DFT results

chalcostibite copper antimony disulfide (Pnma, #62)
functional: PBE0
cell parameter a: 6.066 Å
b lattice parameter: 3.803 Å
c-axis lattice parameter: 14.611 Å
observed: a = 6.016, b = 3.797, c = 14.499 Å (diffraction, on the paper's own axes)

zircon lutetium orthovanadate
functional: DFT (PBEsol)
volume: 12.7 Å3/atom
observed: volume 12.80 Å³/atom (298 K, diffraction)

K2Hg(CN)4 (Fd-3m)
functional: SCAN
elastic constant C33: 22.7 GPa
elastic constant C44: 2.5 GPa
elastic constant C66: 2.5 GPa

zinc-blende gallium phosphide
functional: BEEF-vdW
cell parameter a: 5.526 Å
observed: a = 5.45 Å (zincblende, table headed low temperature)

orthorhombic magnesium ferrite (Imma, #74)
functional: rev-vdW-DF2
magnetic moment: 0.02 Bohr magnetons per atom
observed: MgFe2O4 (spinel, Fd-3m): saturation moment per atom 0.157 μB (extrapolated to 0 K)

hcp Gd (P63/mmc)
functional: vdW-DF3-opt2
μ_spin(Gd): 7.21 Bohr magnetons
observed: ordered moment 6.44 μB (single crystal, for Gd, local 4f moment by spin density integration, below saturation at unstated measurement temperature, excludes conduction electron polarization, polarized neutron diffraction)

monoclinic zirconia (P21/c, #14)
functional: PBE0
bulk elastic modulus: 207 GPa
observed: bulk modulus 159 GPa (powder, 298 K, synchrotron X-ray diffraction under hydrostatic pressure)

orthorhombic cesium tin iodide (Pnma, #62)
functional: r²SCAN+D4
remark: it relaxed far from the starting structure
theoretical minimum direct energy gap: 0.86 eV

wurtzite magnesium telluride
functional: vdW-DF3-opt2
theoretical minimum direct energy gap: 2.34 eV
observed: band gap 3.49 eV (β, wurtzite, direct)

monoclinic CeNaP2Se6 (P21/c, #14)
functional: r²SCANh
theoretical electronic band gap: 2.70 eV

HT-lithium cobalt oxide
functional: r²SCAN+rVV10
theoretical electronic band gap: 1.91 eV

monoclinic magnesium tungstate
functional: revPBE
remark: the highest of several in any direction
LO(Γ) frequency: 875 1/cm

hexagonal bismuth tellurochloride (P63mc, #186)
functional: DFT-LDA
theoretical electronic band gap: 0.99 eV
observed: band gap 0.7 eV (polar hexagonal layered, optical spectroscopy)

TiMn2 (P63/mmc)
functional: revPBE+D3
μ_spin(Ti): 0.00 Bohr magnetons
μ_spin(Mn): 0.00 Bohr magnetons

trigonal palladium ditelluride (P-3m1, #164)
functional: LAK
theoretical electronic band gap: 0.00 eV
observed: band gap 0 eV (C6, a metal, no gap)

α-quartz-type GaAsO4 (P3121)
functional: rev-vdW-DF2
E_f: -1.55 eV atom⁻¹
observed: formation enthalpy -240.6 kcal/mol (298 K)

Heusler Co2MnSi
functional: rVV10
E_f: -0.38 eV atom⁻¹
observed: formation enthalpy -169.6 kJ/mol (powder, 298 K, high-temperature direct synthesis calorimetry)

chalcopyrite copper gallium telluride (I-42d, #122)
functional: revPBE
shear modulus of a randomly oriented polycrystal: 23.7 GPa
E (polycrystalline average): 60.1 GPa
orientation-averaged Poisson's ratio: 0.267
elastic constant C11: 63.9 GPa
elastic constant C12: 32.8 GPa
elastic constant C13: 32.5 GPa
observed: Young's modulus 60.4 GPa (chalcopyrite, ultrasound)

stannite copper zinc germanium selenide
functional: HSEsol
cell parameter a: 5.534 Å
c-axis lattice parameter: 11.127 Å
observed: a = 5.622, c = 11.06 Å (stannite, 300 K)

Co3O4 (Fd-3m)
functional: revPBE+D3
remark: D3 may have made this false; without LO-TO splitting
highest-frequency Γ mode without LO–TO splitting: 637 1/cm
observed: highest zone-centre phonon 689.6 cm⁻¹ (polycrystal, 295 K, Raman)

tetragonal EuGe3Ir (I4mm, #107)
functional: r²SCAN0
elastic constant C33: 185 GPa
elastic constant C44: 43.2 GPa
elastic constant C66: 46.5 GPa

orthorhombic FO5PbSeV (Pbca, #61)
functional: hybrid DFT (HSE06)
cell parameter a: 8.230 Å
b lattice parameter: 13.148 Å
c-axis lattice parameter: 9.935 Å
observed: a = 8.147, b = 13.026, c = 9.812 Å (293 K, diffraction, on the paper's own axes)

D024 HfPd3 (P63/mmc, #194)
functional: HSEsol
volume: 15.3 Å3/atom
observed: volume 15.57 Å³/atom (diffraction)

tetragonal Ru2Si2U (I4/mmm, #139)
functional: r²SCAN0
E_f: -1.28 eV atom⁻¹

trigonal titanium dibromide (P-3m1, #164)
functional: LAK
volume: 28.1 Å3/atom

hexagonal indium nitride
functional: revPBE
cell parameter a: 3.602 Å
c-axis lattice parameter: 5.822 Å
observed: a = 3.533, c = 5.692 Å

tetragonal Ag2Cs2S4Ti (P42/mcm, #132)
functional: MS2
E_f: -1.07 eV atom⁻¹

zinc-blende aluminum arsenide (F-43m, #216)
functional: MS2
cell parameter a: 5.664 Å
observed: a = 5.66 Å (cubic, single crystal, 300 K)

trigonal lithium hexafluorozirconate (P-31m, #162)
functional: HSE06+D3
theoretical minimum direct energy gap: 9.26 eV

vanadium aluminum carbide MAX phase
functional: revPBE+D3
remark: without LO-TO splitting
highest-frequency Γ mode without LO–TO splitting: 734 1/cm

perovskite O3TiY
functional: vdW-DF3-opt2
theoretical electronic band gap: 0.00 eV
observed: band gap 0.6 eV (single crystal, 4 K, absorption onset)

beta-sodium borohydride (P42/nmc, #137)
functional: hybrid DFT (HSE06)
bulk elastic modulus: 20 GPa
observed: bulk modulus 22.2 GPa (tetragonal)